Computed values

Calculations on Cu2CdSiSeTe3 in Cm with DFT (LDA) (remark: without LO-TO splitting) yield a top optical phonon of 369 cm-1.

Calculations on Ge3Sb2SeTe5 in R3m with rVV10 yield a density of states within about 0.4 eV of the Fermi level of 0.281 states/eV per atom, a shear modulus (Hill average) of 18.24 GPa, a Young's modulus (Hill average) of 46.25 GPa, an elastic constant C11 of 66.78 GPa, an elastic constant C12 of 25.63 GPa and an elastic constant C13 of 21.79 GPa.

With DFT-HSE06, we obtain for LaMnSbO6 in P312 (-3% biaxial strain in the (10-10) plane) a theoretical band gap of 4.14 eV.

Calculations on W2Se3Te in P3m1 (+3% biaxial strain in the (0001) plane) with optB88-vdW yield a lowest optical phonon at the zone centre (negative if imaginary) of 17.86 cm⁻¹.

With PET-OMat-S (machine-learned potential), we obtain for Sc3Zr2TiCo6 in Cmmm (-1.2% isotropic strain within the (001) plane) (remark: without LO-TO splitting) a top optical phonon of 276 cm-1.

Calculations on Mn3SnAs in P-4m2 with LDA+SOC yield a density of states within about 0.4 eV of the Fermi level of 0.967 states/eV per atom, a largest spin moment on one atom of 3.054 μB and a largest orbital moment on one atom, in size of 0.034 μB.

With PET-OMAD-S (machine-learned potential), we obtain for Ta3W4Ti in Pmm2 a shear modulus (Hill average) of 86.20 GPa, a Young's modulus (Hill average) of 229.6 GPa, a Poisson's ratio (Hill average) of 0.332, a longitudinal speed of sound in a polycrystal of 4.549 km/s, a transverse speed of sound in a polycrystal of 2.283 km/s and an elastic Debye temperature of 298.6 K.

With DFT (LDA), we obtain for rhombohedral BaTiO3 in R3m a volume of 12.4 Å³/atom. When it is measured, the volume is 12.84 Å³/atom (diffraction).

Calculations on Ru2Co2PtNi in P4/mmm with HSEsol (remark: without LO-TO splitting) yield a top optical phonon of 252 cm-1.

Calculations on CsRhSe2 in R3m with DFT-r2SCAN yield a lowest optical phonon at the zone centre (negative if imaginary) of 62.15 cm⁻¹, a mean lattice thermal conductivity at 300 K of 5.007 W/(m K), a lattice thermal conductivity across the c axis at 300 K of 6.247 W/(m K), a lattice thermal conductivity along the c axis at 300 K of 2.526 W/(m K) and a mean lattice thermal conductivity at 300 K with a single isotope of each element of 5.075 W/(m K).

Calculations on Co3AgC in Pm-3m with DFT-r2SCAN (remark: doubtful; without LO-TO splitting) yield a top optical phonon of 620 cm-1.

Calculations on CuHg2GaS4 in I-4 with DFT-HSE06 yield a theoretical band gap of 0.98 eV.

With DFT-r2SCAN, we obtain for Ta3Cr in P4/mmm (-2% isotropic strain within the (100) plane) a density of states within about 0.2 eV of the Fermi level of 1.127 states/eV per atom, a mean Fermi velocity of 4.701 10⁵ m/s, an energy relative to the unstrained cell of 8.909 meV/atom and a mean in-plane stress, positive in tension of -5.074 GPa.

With DFT-PBEsol, we obtain for MgSc2In in C2/m a volume of 21.8 Å³/atom.

With rev-vdW-DF2, we obtain for germanium(IV) sulfide in Ibam a volume of 25.8 Å³/atom. In the lab, GeS2 (I-42d) shows a volume of 22.88 Å³/atom (diffraction).

With PET-OMat-S (machine-learned potential), we obtain for BeCdPb2Bi4 in I-4 an energy of formation of 0.22 eV/atom.

Calculations on CdCuOS in P4/nmm with DFT-PBEsol yield a density of states within about 0.2 eV of the Fermi level of 0.311 states/eV per atom.

With HSE06+D3, we obtain for Ag2TeBr6 in R-3 a theoretical band gap of 3.07 eV.

Calculations on ordered InP0.25As0.25Sb0.5 in Pmm2 (+0.5% isotropic strain within the (001) plane) with optPBE-vdW yield a lowest optical phonon at the zone centre (negative if imaginary) of 34.71 cm⁻¹.

With DFT-r2SCAN, we obtain for Mo3Si4 in I4/mmm a phonon-limited resistivity at 300 K of 37.4 μΩ cm.

Calculations on Cs5AgO2Te in P4/mmm with DFT-r2SCAN yield a lowest optical phonon at the zone centre (negative if imaginary) of 34.16 cm⁻¹, a mean lattice thermal conductivity at 300 K of 0.552 W/(m K), a lattice thermal conductivity across the c axis at 300 K of 0.570 W/(m K), a lattice thermal conductivity along the c axis at 300 K of 0.516 W/(m K) and a mean lattice thermal conductivity at 300 K with a single isotope of each element of 0.552 W/(m K).

With DFT-HSE06, we obtain for MgInBr2Cl in P4/mmm a mean electron mass of 0.32 m_e.

With DFT (LDA), we obtain for MnVCo6Al4 in I4/mmm a net moment of 0.49 μB/atom.

Calculations on MgRh5 in R32 (at 6 GPa) with DFT-r2SCAN yield a volume of 13.7 Å³/atom.

Calculations on Zn6S4SeTe in P3m1 with Stillinger-Weber (force field) yield a shear modulus (Hill average) of 35.31 GPa, a Young's modulus (Hill average) of 94.74 GPa, an elastic constant C11 of 167.0 GPa, an elastic constant C12 of 84.79 GPa, an elastic constant C13 of 67.17 GPa and an elastic constant C33 of 133.9 GPa.

Calculations on cesium lead tribromide in I4/mcm (+1.6% isotropic strain within the (110) plane) with revM06 yield a theoretical band gap of 4.15 eV.

With DFT-PBEsol, we obtain for Li2SrSnSe4 in I-42m an energy of formation of -1.14 eV/atom.

Calculations on infinite-layer SrCuO2 (+1.6% isotropic strain within the (001) plane) with optPBE-vdW yield a volume of 14.0 Å³/atom.

With DFT-HSE06, we obtain for BaAu2PbTe4 in I222 an elastic Debye temperature of 106.3 K.

With DFT-PBEsol, we obtain for Ba4SbTe2I in I4/mmm a volume of 42.3 Å³/atom.

With DFT-HSE06, we obtain for Ti6Ga2C in Fm-3m a density of states within about 0.2 eV of the Fermi level of 0.641 states/eV per atom, a spin polarisation near the Fermi level of -11.60 % and a largest spin moment on one atom of 0.291 μB.

Calculations on Ti2NbAu in P4/mmm with TM yield an energy of formation of -0.24 eV/atom.